DFT results

compound & symmetry & system & method & remark & result & lab value \\
\hline
orthorhombic Si$_{5}$CGe$_{4}$(100) slab & Imm2 & d$_{slab}$ = 5.6 Å & MACE-MPA-0 (machine-learned potential) & - & surface energy 0.81 J/m² & - \\
trigonal Hf$_{2}$ZrS$_{5}$Te & P3m1 & neutral H at an interstitial site, supercell size: 36 atoms, reference: pure elements & PBE+D3(BJ) & doubtful & formation energy 0.59 eV & - \\
rhombohedral LiMoC$_{2}$(11$\bar{2}$0) slab & R$\bar{3}$m & d$_{slab}$ = 9.2 Å & LDA & doubtful: it includes the strain energy of another functional's geometry & surface energy 1.33 J/m² & - \\
rubidium tetrahydridoborate & - & (001)-oriented film, ~10 Å thick, indexed on the ordered crystal's axes & PBE & - & ionization energy 6.54 eV & - \\
trigonal GeSiCSn & P3m1 & Sn-site Sb, 1/9 substitution & PBEsol & - & lattice constant a 3.720 Å; lattice constant c 6.161 Å; mean distance from the doped site to its 3 nearest neighbours 2.269 Å; change in volume per atom 0.608 % & - \\
AgCu & R-3m & (11-20) surface, 6.9 Å film & PBEsol & - & density of states within about 0.2 eV of the Fermi level 0.334 states/eV per atom & - \\
trigonal SnSi$_{5}$C$_{6}$ & P3m1 & - & PBEsol & - & calculated widest gap near the Fermi level 0.622 eV; calculated gap between filled and empty levels 0.622 eV & - \\
hexagonal boron nitride & P$\bar{6}$m2 & B-site Al (site 1 of 2), 1/18 substitution & HSE06@PBE & - & calculated widest gap near the Fermi level 4.952 eV; calculated gap between filled and empty levels 4.952 eV & undoped BN (P-6m2): optical gap 6.04 eV (deep-UV cryogenic micro-photoluminescence of the exciton) \\
HfWC & - & (11$\bar{2}$0)-oriented film, ca. 8 Å thick, outermost hafnium exchanged for vanadium & PBE & - & work function 3.83 eV & - \\
InGaAlAs3 & P3m1 & - & HSE06@PBE & - & calculated smallest direct gap 0.885 eV & - \\
trigonal NbW$_{2}$Mo$_{2}$C$_{5}$ & P3m1 & W-site Ti (site 2 of 2), 1/8 substitution & r2SCAN & - & substitution energy 0.35 eV & - \\
VMoB4 & Pmmm & - & PW91 & - & density of states within about 0.4 eV of the Fermi level 0.449 states/eV per atom & - \\
trigonal HgZn$_{5}$SeTe$_{5}$ & P3m1 & Zn-site Ga (site 2 of 5), 1/15 substitution & RPBE & doubtful: it includes the strain energy of another functional's geometry & substitution energy 0.52 eV & - \\
PtNiSi & I-4m2 & (100) surface, 3.9 Å film & PBEsol & - & work function 5.23 eV & - \\
hexagonal K$_{2}$CdZnBi$_{2}$(11$\bar{2}$0) slab & P$\bar{6}$m2 & d$_{slab}$ = 4.8 Å & PBEsol & - & surface energy 0.38 J/m² & - \\
L12 Pt$_{3}$Zn(111) slab & - & d$_{slab}$ = 6.7 Å & optB88-vdW & - & work function 5.41 eV & - \\
Ag & - & (111) film, about 12 Å thick, with Al for the outermost Ag & revPBE & - & calculated band gap 0.00 eV & - \\
orthorhombic CaCdPCl & Pmm2 & Cl-site S, 25% S-doped & PBE & - & lattice constant a 4.315 Å; lattice constant b 5.336 Å; lattice constant c 4.180 Å; change in volume per atom -0.897 % & - \\
rhombohedral Sn$_{2}$Si$_{3}$ & R3m & - & r2SCAN & - & density of states within about 0.4 eV of the Fermi level 0.103 states/eV per atom & - \\
GaAl5N6 & P31m & Si substituting for N (site 2 of 3), 1 in 18 & WC & doubtful: it includes the strain energy of another functional's geometry & substitution energy 7.40 eV & - \\
ilmenite-type MgGeO3 & R-3 & neutral O vacancy, 40-atom cell & HSE06@PBE & - & calculated widest gap near the Fermi level 3.783 eV; calculated gap between filled and empty levels 3.783 eV & undoped MgGeO3 (Pbca): optical gap 5.68 eV (polycrystal, 295 K, diffuse reflectance) \\
NiAs-type magnesium telluride(10$\bar{1}$0) slab & P6$_{3}$/mmc & d$_{slab}$ = 14.7 Å & PBE & - & mean distance to the nearest neighbour 2.946 Å; distance between the film's outermost nuclei 13.55 Å; shortest distance between two atoms 2.908 Å & - \\
monoclinic Sn$_{2}$Si$_{4}$C$_{5}$Ge & Pm & neutral missing Si atom (site 2 of 4), 24-atom host supercell & PBE & - & density of states within about 0.4 eV of the Fermi level 0.146 states/eV per atom & - \\
monoclinic CdFeBr$_{4}$ & C2/m & - & rVV10 & - & magnetic moment 0.67 μB per atom & - \\